| crystal | space group | case | method | computed Eg (direct) [eV] | experiment |
|---|---|---|---|---|---|
| AlGaInAs3 | P3m1, no. 156 | - | PBE+D3(BJ) | 0.175 | - |
| HfSiO4 | Cmmm | (010) surface, 13.0 Å film | HSE06@PBE | 3.524 | - |
| GeSiO4 | Cmmm, no. 65 | (010)-oriented surface, 12.3 Å film | HSE06@PBE | 4.242 | - |
| β-Y2Si2O7 | C2/m | (110) surface, 10.7 Å film | HSE06@PBE | 5.938 | - |
| Ta2O5 | Pmmn, no. 59 | - | PBEsol | 2.641 | Ta2O5 (Amm2): band gap 4.0 eV (powder, diffuse reflectance) |
| CdI2-type GeI2 | P-3m1, no. 164 | - | rev-vdW-DF2 | 1.923 | band gap 2.59 eV (optical measurement) |
| β-BeO | - | (001)-oriented surface, 4.0 Å film | PBEsol | 4.779 | bulk BeO (P63mc): band gap 10.6 eV |
| Ga3InAl2Sb6 | Cm, no. 8 | (010)-oriented surface, 13.1 Å film | HSE03 | 1.207 | - |
| Y3C2I | P-3m1, no. 164 | (11-20)-oriented surface, 7.5 Å film | HSEsol | 1.128 | - |
| SnGeO4 | P-421m, no. 113 | (100)-oriented surface, 4.7 Å film | PBE0@PBE | 4.631 | - |
| GaAl2As3 | Imm2, no. 44 | (010)-oriented surface, 6.1 Å film | PBEsol | 0.697 | - |
| rhombohedral Bi2Se3 | - | isolated sheet, 1 layer | r²SCAN | 1.575 | Bi2Se3 (tetradymite-type, 6 quintuple layers, R-3m): optical gap 0.5 eV (few layers, film, 6 layers, optical absorption) |
| Ga2SeS | Pmn21, no. 31 | (100)-oriented surface, 7.5 Å film | PBEsol | 1.349 | - |
| Mo2S3Se | P21/m | - | HSE06 | 1.875 | - |
| AlGa4As5 | I-4, no. 82 | (100)-oriented surface, 13.6 Å film | PBEsol | 0.981 | Al0.2Ga0.8As (alloy, F-43m): band gap 1.76 eV (film, low temperature, -400 mV bias, photocurrent onset) |
| Ga2TeSe | Cm, no. 8 | isolated sheet, 3 layers | PBE+D3 | 1.072 | GaTe0.5Se0.5 (alloy, monoclinic, C2/m): band gap 1.8 eV (nanostructure, photoluminescence) |
| Al2Sc3N5 | Immm, no. 71 | - | SCAN | 1.445 | - |
| BiNaAsBr | R3m, no. 160 | - | HSEsol | 1.352 | - |
| GaN | - | (001) slab, about 8 Å thick | r²SCAN | 2.327 | - |
| PtSSe | P21/m, no. 11 | isolated sheet, 2 layers | PBE+D3(BJ) | 0.926 | - |
| ferroelectric NbLiO3 | - | (11-20)-oriented surface, 10.1 Å film | LDA | 3.112 | bulk NbLiO3 (R3c): smallest direct gap 3.8 eV (single crystal, optical absorption) |
| alpha-Al2O3 | R-3c, no. 167 | (0001)-oriented surface, 6.6 Å film | PBEsol+D3(BJ) | 4.995 | bulk Al2O3 (α (sapphire), R-3c): band gap 8.8 eV |
| zinc-blende GaP | F-43m | (110) surface, 17.3 Å film | HSE06@PBE | 2.397 | bulk GaP (F-43m): smallest direct gap 2.88 eV (0 K) |
| HfSiC2 | P3m1 | (11-20) surface, 10.0 Å film | LDA | 1.347 | - |